r2SCAN predicts that Mg4PdPt4 in I4/mmm has a net magnetization of 0.00 μB per atom.
r2SCAN+rVV10 gives the Ba5Ge3H (112) surface in I4/mcm a surface energy per unit area of 0.56 J/m^2.
Our DFT code (PBE-D3) predicts that dimethoxydimethylgermane at 450 °C has a transition-state energy on oxide of 0.25 eV, a reaction energy on oxide of -0.20 eV, a log₁₀(selectivity for oxide) of 0.99, a log10 of the exposure required to coat the hole, in Pa·s of 4.91 and a log10 of the fractional coverage of the slower surface of -0.57.
r2SCAN gives PbMgZrF8 in C2/c a net magnetization of 0.00 μB per atom.
r2SCAN predicts that Tc2Al2GeSi in C2 has an average volume per atom of 13.7 A^3/atom.
VASP (PBEsol with hybrid band edges) predicts that a crystal of AlSb with zinc doping of 10^19.3 per cm³, thermally annealed at 400 °C following 800 °C growth at anion share 0.9 under hydrogen at 10^−1 bar has a log₁₀ of the free-hole density nh in cm⁻³ of 19.29, an acceptor level EA of 0.0335 eV and a supersaturation expressed as a chemical potential difference of -0.303 eV.
r2SCAN+rVV10 predicts that La4C2Cl5 in Immm has a ρ_calc of 4.67 g/cc, an energy relative to competing phases of -34 meV atom⁻¹, a cohesive energy Ec of 5.57 eV/atom and an electronic density of states at the Fermi level N(EF) of 0.19 per eV per atom.
r2SCAN predicts that Th2Ru2SnC in Immm has a ρ_calc of 10.41 g/cc, an energy relative to competing phases of 112 meV atom⁻¹, a cohesive energy Ec of 6.31 eV/atom and an electronic density of states at the Fermi level N(EF) of 0.66 per eV per atom.
Experimentally, CaHCl (P4/nmm) has a formation enthalpy of -504.2 kJ/mol, or -1.742 eV per atom (at 298 K). r2SCAN predicts that PbFCl-type CaHCl in P4/nmm has an E_f of -1.75 eV/atom.
r2SCAN+rVV10 gives Th3Sn2O8 in I4/mmm a net magnetization of 0.00 μB per atom.
VASP (PBE) predicts that the Al4AsSb3-on-GaIn3Sb4 stack (GaIn3Sb4 strain +0.6%, anion-first sequence) (remark: positive if it keeps its carrier in the second material) has a valence band discontinuity of 0.203 eV and a ΔEc of 0.392 eV.
r2SCAN+rVV10 gives the Ta9Bi (001) surface in Pmmn a surface energy per unit area of 0.26 J/m^2.
r2SCAN predicts that the CsBaAu4 (10-12) surface in P6/mmm has a surface energy per unit area of 0.41 J/m^2.
r2SCAN+rVV10 gives Li2B3N3Te in P321 a net magnetization of 0.00 μB per atom.
In the lab, LaCuO2 (R-3m) shows a volume of 18.10 Å³/atom (diffraction). r2SCAN+rVV10 predicts that delafossite LaCuO2 in R-3m has an average volume per atom of 17.9 A^3/atom.
r2SCAN gives Ti2InB2 in P-6m2 a net magnetization of 0.00 μB per atom.
r2SCAN+rVV10 gives the Pd3AuH2 (021) surface in Cmmm an electron work function of 5.50 eV.
r2SCAN predicts that the (0001) surface of Li2WN2 in P63/mmc has a surface energy per unit area of 0.12 J/m^2.
VASP (PBEsol) gives silver-doped CdTe with a dopant concentration of 10^16.9 cm⁻³, grown at 620 °C and anion share 1 (remark: in holes, at the solubility limit) a base-10 logarithm of the doping limit per cm³ of 19.92.
DD-RSH-CAM with spin-orbit coupling predicts that CsLiCdS2 in I-4m2 has an offset of the lowest direct gap above the band gap calculated with DD-RSH-CAM of 0.00 eV.
VASP (PBEsol with hybrid band edges) gives GaAs with a GaP content of 40% and beryllium doping of 10^18.35 cm⁻³, for a growth temperature of 1000 °C and an anion share of 0.25 a log₁₀ of the free-hole density nh in cm⁻³ of 18.30, a log10 of the number of compensating elementary charges per cm³ of 14.22 and a supersaturation expressed as a chemical potential difference of -0.760 eV.
r2SCAN gives Pt2NiAl in P4/mmm a ρ_calc of 14.59 g/cc, an energy relative to competing phases of -31 meV atom⁻¹, a cohesive energy Ec of 5.61 eV/atom and an electronic density of states at the Fermi level N(EF) of 0.42 per eV per atom.
r2SCAN predicts that TlGaF6 in Pmmm (remark: or more) has a largest principal effective mass of holes of 50 mₑ.
r2SCAN+rVV10 gives the Yb3GeO (100) surface in Pnma a surface energy per unit area of 1.39 J/m^2.